Calculated properties

With GFN1-xTB (tight binding), we obtain for In₈P₆AsSb (Cm) a volume per atom of 28 Å³/atom.
Calculations on AlGa₄BN₆ (Cm) with DFT-PBEsol yield a volume per atom of 10 Å³/atom.
With DFT-PBEsol, we obtain for CsCl-type RhY a mass density of 8.200 g/cm3, a mean NN distance of 2.933 Å, an a-axis length of 3.387 Å and a mean bond length between the Rh site and its 8 nearest neighbours of 2.933 Å. Experimentally, it has a = 3.407 Å (experimental lattice constant quoted from Seipler et al.).
With DFT-PBE, we obtain for Pb2ZrTiO6 (Imm2) (remark: doubtful: the cell's symmetry or starting geometry may have kept it from a lower structure) a harmonic average of the effective mass of holes over crystal directions of 0.502 m0.